First-principles data

Calculations on V$_{5}$Ge$_{3}$ (I4/mcm, tetragonal) with AM05 yield a V spin moment of 0.00 μB.

Calculations on zincblende aluminium arsenide (F-43m, cubic) with r²SCANh yield a highest Γ-point phonon frequency including LO-TO splitting of 404 cm-1 and a zone-center LO phonon frequency of 404 cm-1. In the lab, it shows a zone-centre LO phonon of 404 cm⁻¹ (300 K).

Calculations on hexagonal close-packed technetium with AM05 yield a K$_{0}$ of 329 GPa. Experimentally, Tc (P63/mmc) has a bulk modulus of 288 GPa (X-ray diffraction in a diamond anvil cell to 67 GPa).

With vdW-DF-cx, we obtain for bismuthinite (Bi2S3) (Pnma) a formation enthalpy of -0.43 eV/atom. Experiment gives it a formation enthalpy of -143 kJ/mol (298 K).

With DFT-LDA, we obtain for CePO$_{4}$ (cerium orthophosphate) (P2$_{1}$/c, monoclinic) a Ce spin moment of 0.92 μB.

Calculations on BaV2O5(SeO3) (Pnma) with B3LYP yield an atomic volume of 15.1 Å^3/atom. Measurements on it find a volume of 14.02 Å³/atom (296 K, diffraction).

Calculations on antifluorite dimagnesium germanide with r²SCAN+D3 yield a calculated energy band gap of 0.42 eV. Experiment gives it a band gap of 0.54 eV (antifluorite, 298 K, indirect).

With DFT (r2SCAN), we obtain for cubic Y2O3 (Ia-3) a rigidity modulus μ of the isotropic aggregate of 66.1 GPa, a Young's modulus (isotropic average) of 173 GPa, a Poisson's ratio (polycrystalline average) of 0.307, a C$_{11}$ of 223 GPa, a C$_{12}$ of 112 GPa and a C$_{13}$ of 112 GPa. Experiment gives it a shear modulus of 65 GPa, a Young's modulus of 175 GPa (bixbyite), a Poisson's ratio of 0.299 (polycrystal, 293 K), a C11 of 223.6 GPa (single crystal, 295 K, Brillouin spectroscopy) and a C12 of 101 GPa (cubic, single crystal, 298 K).

Calculations on CaC2-type lutetium dicarbide with DFT (r2SCAN) yield an a-axis lattice constant of 3.586 Å and a cell length c of 6.042 Å. In experiments on LuC2 (I4/mmm), a = 3.563, c = 5.964 Å (CaC2 type, 297 K, neutron diffraction).

Calculations on spinel Ti$_{2}$LiO$_{4}$ with vdW-DF3-opt2 yield an a-axis lattice constant of 8.378 Å. Experiment gives it a = 8.403 Å (normal spinel, powder x-ray diffraction).

Calculations on zhangpeishanite (barium fluoride chloride) with DFT (r2SCAN) yield a formation enthalpy of -3.64 eV/atom.

Calculations on pyrochlore neodymium zirconium oxide with r²SCAN+D3 yield a longitudinal sound velocity of 6.94 km/s, a transverse sound velocity of 3.88 km/s and a T$_{Debye}$ of 535 K. In the lab, it shows a Debye temperature of 514 K (pyrochlore, powder, calorimetric, heat capacity).

Calculations on Cs$_{2}$HfF$_{6}$ (caesium hexafluorohafnate) (P-3m1, trigonal) with revPBE yield an atomic volume of 23.4 Å^3/atom. In the lab, it shows a volume of 19.65 Å³/atom (diffraction).

Calculations on MgCr$_{2}$O$_{4}$ (magnesium chromite) (Fd-3m, cubic) with B3LYP yield a Cr spin moment of 2.46 μB. In the lab, MgCr2O4 (Fd-3m) shows an ordered moment of 2.63 μB (for Cr, 4.2 K).

With HSEsol, we obtain for geikielite (MgTiO3) (R-3) a C$_{33}$ of 295 GPa, a C$_{44}$ of 89.3 GPa and a C$_{66}$ of 104 GPa.

Calculations on chalcopyrite zinc tin diphosphide with DFT (r2SCAN) (remark: without LO-TO splitting) yield an ω$_{max}$(Γ) of 356 cm-1.

Calculations on rutile titania with DFT (PBEsol) yield a formation enthalpy of -3.12 eV/atom. Experimentally, it has a formation enthalpy of -943.9 kJ/mol (298 K, CODATA review of thermochemical data).

Calculations on stibnite antimony(III) sulfide with DFT (PBEsol) (remark: the highest polar mode's) yield a transverse optical phonon frequency at the Γ point of 324 cm-1.

Calculations on post-perovskite calcium iridate with HSEsol yield an Ir spin moment of 0.46 μB.

With vdW-DF2, we obtain for CdGdCsSe$_{3}$ (Cmcm, orthorhombic) an a-axis lattice constant of 4.449 Å, a b-axis length of 16.315 Å and a cell length c of 11.591 Å. Experimentally, CdGdCsSe3 (Cmcm) has a = 4.278, b = 15.832, c = 11.155 Å (153 K, diffraction, on the paper's own axes).

Calculations on RbCuZrSe3 (Cmcm) with RPBE yield an atomic volume of 27.6 Å^3/atom.

With BEEF-vdW, we obtain for tetragonal dimanganese boride (remark: in its own antiferromagnetic order) a magnetic moment per atom of 0.00 μ_B/atom.

Calculations on antifluorite rubidium sulphide (Fm-3m, cubic) with DFT (r2SCAN) yield an a-axis lattice constant of 7.770 Å. As measured, it has a = 7.65 Å (antifluorite).

With r²SCAN+D3, we obtain for SnCaSiO$_{5}$ (C2/c, monoclinic) (remark: of the electrons alone, at long wavelengths) an optical index n of 1.79 and a birefringence Δn of 0.0478. Measurements on it find a refractive index of 1.784 (malayaite, at 589 nm, single value given for biaxial mineral).